First-principles data

Crystal	Symmetry	Method	Remark	Calculated band gap [eV]	experiment
Ti12Nb6Ir	#148	r²SCAN	-	0.00	-
BaMgZnS3	#63	HSE06	-	3.16	-
Li2TlLaO4	#121	r²SCAN	-	2.34	-
FeAs2O4	#135	HSE06	-	2.83	-
PbSnTe2	#166	GW (G₀W₀@r2SCAN)	-	0.68	-
Ac2NSeBr	C2/m	HSE06	-	1.96	-
CaSnSiO5	#15	GW (G₀W₀@r2SCAN)	-	6.34	-
Ca2PbGeCl8	P2/m	r2SCAN+rVV10	-	3.51	-
Tl3Tm2BiSe6	C2/m	HSE06	4f levels left out	1.08	-
zinc gallium telluride	#121	HSE06	-	1.28	ZnGa2Te4 (defect chalcopyrite, I-4): band gap = 1.35 eV (298 K)
Cs3RbAu2Bi2	#6	HSE06	-	1.39	-
argentic fluoride	#64	HSE06	-	2.63	AgF2 (alpha-AgF2, Pbca): band gap = 2.2 eV (ceramic, spectroscopic ellipsometry)